First-principles data

crystal  space group  system  method  result  measured
BeThN₂  I4̄2d  -  r²SCAN+rVV10  ρ 9.39 g/cm^3; E_hull (compound itself excluded from the hull) 442 meV/atom; crystal binding energy relative to isolated atoms 6.15 eV/atom  BeThN2 (hexagonal): density 9.464 g/cm³ (X-ray density)
RbBSe₃  P2₁/c  -  r²SCAN+rVV10  magnetization M 0.00 μ_B/atom  -
CsBrCl4  C2/m  -  r²SCAN+rVV10 with independent particles and HSE06's gap, at long wavelengths  long-wavelength birefringence in the independent-particle approximation 0.643; zero-frequency IPA refractive index n(0) 1.94  -
SrIn₄  I4/m  wavelength: 633, thickness: 10  PBEsol, from the optical spectrum  intraband plasma frequency 5.86 eV  -
SrAlSiH  P-3m1  -  HSE06+D3  magnetization M 0.00 μ_B/atom  -
ZrGeTe₄  Cmc2₁  -  r²SCAN+D4  ρ 6.14 g/cm^3; E_hull (compound itself excluded from the hull) -28 meV/atom  -
Ca₃Pt₂AuAs₃  P6̄m2  wavelength: 633, thickness: 10  r²SCAN+rVV10, for the best-conducting or the mean polarisation  lowest plasmon energy for the electric field along the most conductive direction or averaged over directions 13.64 eV  -
LiBaP  P4/nmm  -  r²SCAN+rVV10 with independent particles and HSE06's gap  ion-clamped dielectric constant within the independent-particle approximation (IPA) 8.66; spread in the absorption edge across light polarizations 0.49 eV; α(589 nm) 6.60 per μm  -
Au₃NbTe₄  P4̄3m  temperature: 300, carriers: electrons, doping: 19  r2SCAN  electronic dielectric constant supplied to AMSET 9.7; zero-frequency dielectric constant ε(0) given to AMSET 10.6; effective polar optical phonon energy 10 meV; longitudinal elastic stiffness given to AMSET 54 GPa  -
FeGaN₂  I4̄2d  -  r2SCAN  theoretical electronic band gap 1.51 eV  -
alpha-PbO2-type GeO₂  -  -  HSE06  theoretical minimum direct band gap 3.98 eV  GeO2 (rutile, P42/mnm): band gap 4.68 eV (10 K, optical absorption)
LuNbO4  I41/amd  -  HSE06  theoretical minimum direct band gap 5.74 eV; ρ 6.52 g/cm^3; E_hull (compound itself excluded from the hull) 110 meV/atom  -
BaSrGe₂O₆  C2/c  temperature: 300  Boltzmann equation in PET-OMat, on a structure that the potential relaxed and DFT didn't  relative coherence contribution to the lattice thermal conductivity at 300 K (BTE, machine-learned potential) 25 %; relative weight of the four-phonon channel in the scattering of phonons that carry heat, from MLIP-based Boltzmann transport at 300 K 10 %; thermal-conductivity-weighted median phonon mean free path at 300 K from the BTE with a machine-learning interatomic potential 4.2 nm  -
Bi₂O₂ICl  P4mm  -  r²SCAN+rVV10  DOS effective mass of electrons m_de 0.44 m_0; electron effective mass in the lightest direction 0.29 m_0; heaviest principal electron mass 1.05 m_0; energy separation to the next conduction band at the CBM 0.69 eV; hole DOS mass 3.25 m_0; hole effective mass in the lightest direction 0.52 m_0  -
Na₂CdSn  P6₃/mmc  -  HSE06  theoretical electronic band gap 0.00 eV  -
Cs₂AlH₅  P4/mmm  -  r²SCAN, of the electrons alone, at long wavelengths  refractive index 1.738; birefringence 0.113  -